Simulation summary

rhombohedral Co4Fe in R-3m, rhombohedral, lattice parameters set to IrCo4 values
functional: DFT-PBEsol
remark: without LO-TO splitting
top zone-centre optical mode: 274 cm-1

dry ice (carbon dioxide)
functional: DFT (LDA)
remark: without LO-TO splitting
top zone-centre optical mode: 2466 cm-1
observed: CO2 (alpha-CO2 (cubic), Pa-3): highest zone-centre phonon = 2344 cm⁻¹ (film, 65 K, infrared transmission spectroscopy)

rhombohedral Al3In4As2Sb5 in R3m, rhombohedral, +3% axial strain in the [0001] direction
functional: DFT-PBEsol
remark: without LO-TO splitting
top zone-centre optical mode: 331 cm-1

rhombohedral Mg3BeTeS3 in R3m, rhombohedral
functional: DFT (r2SCAN)
remark: without LO-TO splitting
top zone-centre optical mode: 473 cm-1

orthorhombic Al2Ru3Nb in Cmmm, orthorhombic
functional: DFT-PBEsol
remark: without LO-TO splitting
top zone-centre optical mode: 346 cm-1

monoclinic GeSi3O8 in C2/m, monoclinic
functional: PET-OMAD-S (machine-learned potential)
remark: without LO-TO splitting
top zone-centre optical mode: 885 cm-1

HgBe4S2Te3 in R3m
functional: MACE-MPA-0 (machine-learned potential)
remark: doubtful: it relaxed to a cell whose proportions differ from the given one's by over 8%; without LO-TO splitting
top zone-centre optical mode: 522 cm-1

cubic polonium dioxide (PoO2) in Fm-3m, cubic, (001)-plane biaxial strain: +2%
functional: hybrid DFT (HSE06)
remark: without LO-TO splitting
top zone-centre optical mode: 482 cm-1

hexagonal AlNbZrC in P6_3mc, hexagonal
functional: DFT-PBEsol
remark: without LO-TO splitting
top zone-centre optical mode: 618 cm-1

monoclinic sodium ozonide (NaO3) in P2_1, monoclinic, at 20 gigapascals
functional: hybrid DFT (HSE06)
remark: without LO-TO splitting
top zone-centre optical mode: 1183 cm-1

cubic CdNa2F6 in Fm-3m, cubic
functional: PET-MAD-S 1.6 (machine-learned potential)
remark: without LO-TO splitting
top zone-centre optical mode: 510 cm-1

monoclinic Na3Rb5S4 in Pm, monoclinic
functional: DFT-PBEsol
remark: without LO-TO splitting
top zone-centre optical mode: 221 cm-1

trigonal barium metatantalate (BaTa2O6) in P-31m, trigonal, (0001)-plane biaxial strain: +0.8%
functional: DFT (r2SCAN)
remark: without LO-TO splitting
top zone-centre optical mode: 766 cm-1

rhombohedral Au3Na2KSbP in R3m, rhombohedral, (0001)-plane biaxial strain: +1.6%
functional: DFT-PBEsol
remark: without LO-TO splitting
top zone-centre optical mode: 331 cm-1

Sr3GaO in Pm-3m
functional: DFT (LDA)
remark: without LO-TO splitting
top zone-centre optical mode: 262 cm-1

tetragonal Al2MgSe4 in I-42m, tetragonal, (001)-plane biaxial strain: -1.5%
functional: DFT (r2SCAN)
remark: without LO-TO splitting
top zone-centre optical mode: 429 cm-1